DFT results

At the BEEF-vdW level, Cd6ZnS7 [R3m] shows a mean electron effective mass of 0.14 electron masses.
According to DFT-HSE06, Cd2Pd2MgBa [#164] has a volume of 25 Å³ per atom.
According to optB88-vdW, Sn3CuBa [#107] (+1% isotropic strain within the (100) plane) has a calculated band gap of 0.0 eV.
At the r2SCANh level, CuCsS [#194] shows a calculated smallest direct gap of 1.582 eV.
At the DFT-HSE06 level, ordered Sc0.5Ga0.5N [#10] shows a calculated band gap of 2.5 eV.
According to DFT (LDA), GeSb2Te4 [#160] (remark: without LO-TO splitting) has a highest zone-center phonon frequency of 185 cm⁻¹. In the lab, GeSb2Te4 (alloy, R-3m) shows a highest zone-centre phonon of 172.5 cm⁻¹ (film, Raman scattering at 633 nm).
According to DFT-r2SCAN, Na3ScY2O6 [#12] has a calculated smallest direct gap of 5.029 eV.
At the DFT (LDA) level, GaAgMgTe3 [#8] shows a volume of 31 Å³ per atom.